First-principles data

formula, space group, case, method, remark, result, experimental value
tetragonal IrCu, No. 123, -, PET-OMAD-S (machine-learned potential), -, elastic stiffness c44 99.84 GPa; VRH Poisson's ratio 0.343; aggregate compressional wave velocity VP 4.562 km s⁻¹; S-wave velocity of the polycrystalline material 2.229 km s⁻¹; elastic Debye temperature θD 318.3 K, -
A-type La2O3, -, -, PET-OMAD-S (machine-learned potential), doubtful: it relaxed to a cell whose proportions differ from the given one's by over 8%, elastic stiffness c44 79.46 GPa; VRH Poisson's ratio 0.238; aggregate compressional wave velocity VP 6.333 km s⁻¹; S-wave velocity of the polycrystalline material 3.711 km s⁻¹; elastic Debye temperature θD 487.8 K, Debye temperature 433 K
NbRuSi, F-43m, -, r2SCAN, -, elastic stiffness c44 68.47 GPa; directionally averaged bare plasma frequency 4.803 eV; orientation-averaged ρλ product 7.870 10⁻¹⁶ Ω m²; VRH Poisson's ratio 0.369; aggregate compressional wave velocity VP 6.106 km s⁻¹; S-wave velocity of the polycrystalline material 2.778 km s⁻¹, -
NiAs-type RhTe, -, -, SevenNet-0 (machine-learned potential), -, elastic stiffness c44 29.10 GPa; VRH Poisson's ratio 0.409; aggregate compressional wave velocity VP 4.033 km s⁻¹; S-wave velocity of the polycrystalline material 1.583 km s⁻¹; elastic Debye temperature θD 195.2 K, -
B2 CoAl, Pm-3m, at 12 GPa, PBE, -, elastic stiffness c44 168.9 GPa; VRH Poisson's ratio 0.259; aggregate compressional wave velocity VP 7.886 km s⁻¹; S-wave velocity of the polycrystalline material 4.497 km s⁻¹; elastic Debye temperature θD 670.7 K, "CoAl (Pm-3m) at ambient pressure: Debye temperature 630 K (calorimetric, adiabatic low-temperature calorimetry)"
rhombohedral ordered Sn0.125Si0.875, No. 160, -, PBEsol, -, elastic stiffness c44 45.11 GPa; VRH Poisson's ratio 0.260; HV (empirical estimate) 7.060 GPa; aggregate compressional wave velocity VP 6.903 km s⁻¹; S-wave velocity of the polycrystalline material 3.930 km s⁻¹; elastic Debye temperature θD 466.8 K, -
YScN2, P3m1, -, PET-OMAD-S (machine-learned potential), -, elastic stiffness c44 106.0 GPa; VRH Poisson's ratio 0.330; aggregate compressional wave velocity VP 6.863 km s⁻¹; S-wave velocity of the polycrystalline material 3.457 km s⁻¹; elastic Debye temperature θD 467.3 K, -
ilmenite-type NaNbO3, No. 148, -, PET-OMAD-S (machine-learned potential), -, elastic stiffness c44 27.13 GPa; Γ-point frequency of the computational cell's topmost phonon branch 759.6 cm-1; VRH Poisson's ratio 0.292; aggregate compressional wave velocity VP 5.556 km s⁻¹; S-wave velocity of the polycrystalline material 3.012 km s⁻¹; elastic Debye temperature θD 426.7 K, -
tetragonal Li2CP2, No. 139, -, LDA, -, elastic stiffness c44 -1.62 GPa, -
scheelite-type HfSiO4, -, -, PET-OMAD-S (machine-learned potential), -, elastic stiffness c44 96.90 GPa; VRH Poisson's ratio 0.300; aggregate compressional wave velocity VP 7.151 km s⁻¹; S-wave velocity of the polycrystalline material 3.824 km s⁻¹; elastic Debye temperature θD 598.0 K, -
tetragonal NbTi3N4, No. 123, -, PET-MAD-S 1.6 (machine-learned potential), -, elastic stiffness c44 83.50 GPa; VRH Poisson's ratio 0.291; aggregate compressional wave velocity VP 8.416 km s⁻¹; S-wave velocity of the polycrystalline material 4.570 km s⁻¹; elastic Debye temperature θD 707.5 K, -
anti-CdI2-type Ag2O, -, -, PET-OMAD-S (machine-learned potential), -, elastic stiffness c44 47.50 GPa; VRH Poisson's ratio 0.381; aggregate compressional wave velocity VP 4.202 km s⁻¹; S-wave velocity of the polycrystalline material 1.846 km s⁻¹; elastic Debye temperature θD 259.4 K, Ag2O (Pn-3m): Debye temperature 90 K